First-principles data

| Compound | Symmetry | Case | Theory | Result | experimental value |
|---|---|---|---|---|---|
| Sb₂SSeTe | - | isolated sheet | DFT-PBE | lattice constant a 4.105 Å; mean distance to the closest neighbouring atom 2.846 Å; distance between the outermost atomic planes 7.049 Å | - |
| Ge6SeTe5 | Cm | +2% biaxial strain in the (001) plane, other dimensions held | DFT (r2SCAN) | mean distance to the closest neighbouring atom 2.761 Å; minimum first-shell coordination distance d$_{min}$ of Ge 2.589 Å; longest Ge bond length in the first coordination shell 3.417 Å | - |
| delta′-NbN | P63/mmc | - | DFT-PBE | lattice constant a 2.983 Å; unit-cell parameter c 5.570 Å; ρ 8.272 g cm⁻³; mean distance to the closest neighbouring atom 2.215 Å | a = 2.968, c = 5.535 Å (δ', anti-NiAs type, nominal formula, NbNx); NbN (fcc, Fm-3m): density = 8.4 g/cm³ (298 K) |
| Ge$_3$Si$_{13}$ | Pm, monoclinic | - | Tersoff (force field) | mean atomic volume 20.5 Å3/atom | - |
| CaGeSi | R3m, rhombohedral | - | DFT-PBE | mean atomic volume 23.4 Å3/atom | - |
| Co$_6$HfGe$_6$ | P6/mmm, hexagonal | under uniaxial strain of +1% in the [11$\bar{2}$0] direction | DFT-PBEsol | lattice constant a 4.983 Å; unit-cell parameter c 7.670 Å; ρ 9.686 g cm⁻³; mean distance to the closest neighbouring atom 2.421 Å; minimum first-shell coordination distance d$_{min}$ of Ge 2.389 Å; longest Ge bond length in the first coordination shell 2.608 Å | - |
| thortveitite-type magnesium diarsenate | - | under uniaxial strain of +1% in the [100] direction | HSE06@PBE | calculated minimum direct band gap 4.918 eV | - |
| Tl3AsSe3 | R3m | at 2 GPa | DFT (r2SCAN) | mean atomic volume 27.8 Å3/atom | Tl3AsSe3 (R3m) at ambient pressure: volume = 28.50 Å³/atom (diffraction) |
| common salt | - | under uniaxial strain of +3% in the [111] direction | PET-OMat-S (machine-learned potential) | mean atomic volume 23.4 Å3/atom | unstrained NaCl (Fm-3m): volume = 22.19 Å³/atom (diffraction) |
| RuIr2NbO8 | Cmm2 | +1% biaxial strain in the (001) plane, other dimensions held | DFT-PBEsol | calculated E$_{gap}$ 0.00 eV | - |
| Mg$_2$CaAs$_2$ | P$\bar{3}$m1, trigonal | (0001) plane strained biaxially by +1.6%, remaining dimensions unchanged | GW (G0W0 from PBE) | calculated E$_{gap}$ 1.95 eV | - |
| HgZn3Se2Te2 | P3m1 | - | Stillinger-Weber (force field) | compression modulus 63 GPa | - |
| Ta$_5$Zr$_2$TiSi$_4$ | Cmm2, orthorhombic | - | DFT (r2SCAN) | density of states within about 0.4 eV of the Fermi energy 0.555 states/eV per atom | - |
| WMo3N4 | Fdd2 | - | DFT-PBE | density of states within about 0.4 eV of the Fermi energy 0.458 states/eV per atom; frequency of the highest optical mode at Γ in the computed cell 606.6 cm⁻¹; total-energy difference E − E(ordered C2/m) -0.985 meV atom⁻¹ | - |
| NbTaTiC$_3$ | I4mm, tetragonal | -1.6% isotropic strain within the (001) plane | DFT (LDA) | density of states within about 0.2 eV of the Fermi energy 0.320 states/eV per atom; strain energy 14.44 meV atom⁻¹; average in-plane normal stress (+ tensile, − compressive) -14.09 GPa | - |
| MgNi3Si2O8 | P-3m1 | - | PBE+U | largest single-site spin moment (m$_{max}$) 1.770 Bohr magnetons | - |